SnSi2Ge in Fmm2 | PBE | V/N: 26.3 Å³/atom
Ga3AsN2 in Cmc21 | PBEsol | V/N: 14.3 Å³/atom
Mg2SnSiN4 in I-4 | SevenNet-0 (machine-learned potential) | V/N: 12.6 Å³/atom
ZnMgSSe in P3m1 | PET-OMat-S (machine-learned potential) | V/N: 23.4 Å³/atom
CrB-type NiB | MACE-MPA-0 (machine-learned potential) | V/N: 7.9 Å³/atom [lab value: volume = 8.02 Å³/atom (diffraction)]
MnP-type NiGe | r2SCAN | V/N: 13.3 Å³/atom [lab value: volume = 13.40 Å³/atom (diffraction)]
MoO3 in P4/nmm | LDA | V/N: 13.6 Å³/atom [lab value: MoO3 (Pnma): volume = 12.69 Å³/atom (diffraction)]
Ga2In3Al3P6As2 in P1 | GFN1-xTB (tight binding) | V/N: 23.3 Å³/atom
NbZrTi2O8 in C222 | PBE | V/N: 12.9 Å³/atom
K3NaTe2 in P-4m2 | SCAN | V/N: 42.0 Å³/atom
In2PO5 in P-1 | PBE | V/N: 13.1 Å³/atom [lab value: volume = 12.28 Å³/atom (diffraction)]
Sb4Se5S in Pmn21 | PBE+D3(BJ) | V/N: 26.0 Å³/atom